We ran DFT (LDA) on W6PtAl [Pm-3] (remark: doubtful: it includes the strain energy of another functional's geometry) and found that its formation energy is -0.06 eV/atom.

When a 2D sheet of 1T-Ta2CS2 (1L) is calculated with r2SCAN+rVV10, the formation energy is -1.09 eV/atom.

We ran DFT-r2SCAN on WPt5 [No. 65] and found that its formation energy is -0.20 eV/atom.

When Y2Pd6Si [No. 166] is calculated with PET-MAD-S 1.6 (machine-learned potential), the formation energy is -0.94 eV/atom.

When Hf3TiMo2C4N2 [No. 5] is calculated with r2SCAN+SOC (remark: doubtful: it includes the strain energy of another functional's geometry), the formation energy is -0.99 eV/atom.

When CsO3Cl [No. 160] is calculated with DFT-PBEsol, the formation energy is -0.87 eV/atom. Experimentally, it has a formation enthalpy of -412 kJ/mol, or -0.853 eV per atom (at 298 K).

We ran PET-OMat-S (machine-learned potential) on SnGeTe2 [No. 26] (remark: doubtful: it includes the strain energy of another functional's geometry) and found that its formation energy is -0.15 eV/atom.

We ran PET-OMat-S (machine-learned potential) on CsRb4I5 [Immm] and found that its formation energy is -1.62 eV/atom.

When Zr2CoGe [No. 11] is calculated with MACE-MPA-0 (machine-learned potential), the formation energy is -0.60 eV/atom.

When RuCoCu2Al6 [No. 156] is calculated with WC (remark: doubtful: it includes the strain energy of another functional's geometry), the formation energy is -0.37 eV/atom.

When HfTiNbTe6 [No. 8] is calculated with rVV10, the formation energy is -0.56 eV/atom.

When a 2D sheet of MoVS4 [No. 8] (1L) is calculated with r2SCAN+D3(BJ), the formation energy is -0.97 eV/atom.